DFT results

Task: estimate the r2SCAN+rVV10 result for AcTe (Pm-3m, no. 221).
Answer: D<sub>calc</sub> 8.78 g cm⁻³, energy relative to the most stable decomposition products 100 meV/atom, crystal binding energy relative to isolated atoms 4.84 eV atom⁻¹ and D(E<sub>F</sub>) 0.41 per eV per atom

Task: estimate the Quantum ESPRESSO (PBE, equivalent core) result for H3C–Si(O)–Si–Cl dimers at +1.5% strain.
Answer: Si 2p XPS shift of the left-hand atom 0.58 eV and right-atom Si 2p BE shift 0.59 eV

Q: What does r2SCAN meta-GGA give for Na<sub>2</sub>ZrBr<sub>6</sub> (R-3, no. 148)?
A: The effective hole mass m<sub>h</sub>* along the direction of largest mass is 2.65 mₑ, the splitting between the top two valence bands at the VBM is 0.29 eV, the minimum interband spacing to the next-higher band over near-edge electron states is 0.00 eV, the smallest separation ΔE<sub>min</sub> to the next band for near-edge hole states is 0.15 eV, the splitting between the spin-up and spin-down conduction band minima is 0.00 eV and the depth of the highest opposite-spin valence state below the valence band maximum is 0.00 eV.

Q: What does r2SCAN+rVV10 give for the (0001) surface plane of YOCl (R-3m, no. 166)?
A: The E<sub>vac</sub> − E<sub>VBM</sub> (semilocal DFT) is 8.22 eV and the EA (semi-local DFT) is 3.48 eV.

Task: estimate the r2SCAN meta-GGA result for ZnSO4 (Pnma).
Answer: mean atomic volume 11.4 Å³/atom
Measurements on it find a volume of 11.48 Å³/atom (diffraction).

Q: What does HSE (33% exact exchange) defect energies in mass action give for ZnTe with 10% CdTe, doped with 10^16.6 cm⁻³ As, grown at 500 °C with anion share 0.5?
A: The base-10 logarithm of the hole concentration per cm³ is 16.58 and the dopant supersaturation is -0.368 eV.

Task: estimate the HSE06 hybrid DFT result for Lu2HfO4I2 (I4/mmm).
Answer: calculated minimum direct band gap 4.66 eV

Q: What does r2SCAN+rVV10 give for KCu(OH)<sub>2</sub> (P2<sub>1</sub>/c, no. 14)?
A: The D<sub>calc</sub> is 2.91 g cm⁻³, the energy relative to the most stable decomposition products is 79 meV/atom and the crystal binding energy relative to isolated atoms is 3.66 eV atom⁻¹.

Task: estimate the r2SCAN+rVV10 result for the (110) surface plane of LiGaSnO<sub>4</sub> (P4<sub>1</sub>22, no. 91).
Answer: E<sub>vac</sub> − E<sub>VBM</sub> (semilocal DFT) 7.02 eV and EA (semi-local DFT) 3.33 eV

Q: What does r2SCAN meta-GGA give for SrAl<sub>2</sub>S<sub>4</sub> (I422, no. 97)?
A: The E<sub>form</sub> is -1.68 eV atom⁻¹.

Q: What does G0W0 from r2SCAN give for Sn<sub>2</sub>TeO<sub>7</sub> (C222<sub>1</sub>, no. 20)?
A: The quasi-particle gap from single-shot GW is 2.87 eV.

Q: What does r2SCAN+rVV10 give for ferroelectric LiTaO3 (R3c)?
A: The E<sub>form</sub> is -2.98 eV atom⁻¹.
When it is measured, the formation enthalpy is -1416 kJ/mol (rhombohedral, powder, 298 K, oxide melt solution calorimetry with thermochemical cycle).

Task: estimate the DFT code (PBEsol) result for HfO2: monoclinic HfO2 with 1 Al added, and 1 Hf and 2 O removed, in charge state +1, structure 1634bb.
Answer: energy difference ΔE with respect to the starting configuration -0.20 eV

Q: What does r2SCAN+rVV10 give for γ-VH2 (Fm-3m)?
A: The D<sub>calc</sub> is 4.82 g cm⁻³, the energy relative to the most stable decomposition products is -112 meV/atom, the crystal binding energy relative to isolated atoms is 3.46 eV atom⁻¹ and the D(E<sub>F</sub>) is 0.44 per eV per atom.
Measurements on VH2 (Fm-3m) find a density of 4.55 g/cm³ and a cohesive energy of 3.42 eV per atom.

Q: What does our DFT code (LDA) give for Au dissolved in Ag at 510 °C?
A: The solute–vacancy binding energy is 0.0297 eV, the impurity–vacancy exchange barrier is 0.878 eV, the solute relaxation volume is 0.486 Å3 and the log₁₀ D<sub>solute</sub> (cm²/s) is -15.35.

Q: What does r2SCAN meta-GGA give for CsPH<sub>2</sub> (Imm2, no. 44)?
A: The E<sub>form</sub> is -0.37 eV atom⁻¹.

Q: What does r2SCAN meta-GGA give for CsZr<sub>2</sub>As<sub>3</sub> (P-3m1, no. 164)?
A: The D<sub>calc</sub> is 5.72 g cm⁻³, the energy relative to the most stable decomposition products is 27 meV/atom, the crystal binding energy relative to isolated atoms is 4.50 eV atom⁻¹ and the D(E<sub>F</sub>) is 0.21 per eV per atom.

Task: estimate the r2SCAN meta-GGA result for NaLaBe4N4 (P4/mcc).
Answer: E<sub>form</sub> -1.15 eV atom⁻¹

Task: estimate the DFT (PBE) result for Ti2Os (I4/mmm).
Answer: E<sub>form</sub> -0.48 eV atom⁻¹

Task: estimate the r2SCAN meta-GGA result for NiAuSn<sub>2</sub> (P-3m1, no. 164).
Answer: D<sub>calc</sub> 10.48 g cm⁻³, energy relative to the most stable decomposition products -27 meV/atom, crystal binding energy relative to isolated atoms 3.85 eV atom⁻¹ and D(E<sub>F</sub>) 0.47 per eV per atom

Task: estimate the ΔSCF r2SCAN with transition dipole from the orbitals result for the neutral OV center in 3C-SiC with three Ge cap atoms under (+1, +1, +1.2)% strain.
Answer: radiative lifetime 34.5 ns

Task: estimate the r2SCAN meta-GGA result for NaNbN2 (I-42d).
Answer: E<sub>form</sub> -0.97 eV atom⁻¹

Q: What does HSE (25% exact exchange, 33% in cubic BN) defect energies in mass action give for B-doped diamond (C) grown at 1500 °C with a dopant concentration of 10^19.3 cm⁻³?
A: The base-10 logarithm of the hole concentration per cm³ is 17.57, the log₁₀ of the solute saturation concentration in cm⁻³ is 19.45 and the dopant supersaturation is -0.0957 eV.

Task: estimate the band alignment in G0W0 (on r2SCAN's bands) result for the (0001) surface plane of PbMg<sub>2</sub>SnO<sub>6</sub> (R-3, no. 148).
Answer: G₀W₀ ionisation potential (IP) 7.36 eV and electron affinity χ of the lowest-energy surface from G_0W_0 3.71 eV

Q: What does HSE06, with the vacuum from r2SCAN+rVV10 give for the (100) surface plane of K<sub>3</sub>CuO<sub>2</sub> (I4/mmm, no. 139)?
A: The HSE06 ionisation potential (IP) is 3.79 eV and the depth of the HSE06 conduction band minimum below the vacuum level is 1.02 eV.

Q: What does r2SCAN+rVV10 give for the (100) surface plane of Ba<sub>3</sub>RhO (Pnma, no. 62)?
A: The surface formation energy is 0.51 J/m^2.

Task: estimate the HSE06 hybrid DFT result for UOTe (P4/nmm).
Answer: D<sub>calc</sub> 10.54 g cm⁻³
Experiment gives it a density of 10.55 g/cm³ (tetragonal).

Task: estimate the r2SCAN meta-GGA result for Cu<sub>3</sub>FeSe<sub>4</sub> (P-43m, no. 215).
Answer: D<sub>calc</sub> 5.53 g cm⁻³, crystal binding energy relative to isolated atoms 3.60 eV atom⁻¹ and D(E<sub>F</sub>) 0.38 per eV per atom

Task: estimate the r2SCAN+rVV10 result for BaGe (Cmcm, no. 63) (along: 0 1 0).
Answer: ideal strength in tension 2.6 GPa and strain at ultimate tensile strength (UTS) 12 %

Q: What does r2SCAN meta-GGA give for δ-AlO(OH) (Pmn2<sub>1</sub>, no. 31)?
A: The static ε<sub>r</sub> is 9.3.

Task: estimate the r2SCAN meta-GGA result for YZrPd<sub>2</sub> (Pmmn, no. 59).
Answer: magnetization M 0.00 μ_B/atom

Q: What does G0W0 from r2SCAN give for gamma-SnF<sub>2</sub> (P4<sub>1</sub>2<sub>1</sub>2, no. 92) (against: Si)?
A: The quasi-particle gap from single-shot GW is 5.61 eV.